Within r2SCAN+D3(BJ), As4S3 in R-3m (at 1.5 GPa) (remark: without LO-TO splitting) is found to have a top zone-centre optical mode of 341 cm-1. Experiment gives As4S3 (Pnma) at ambient pressure a highest zone-centre phonon of 368 cm⁻¹ (Raman).
half-Heusler MgPtSb in F-43m was studied in DFT-HSE06 (remark: without LO-TO splitting), where its top zone-centre optical mode equals 242 cm-1.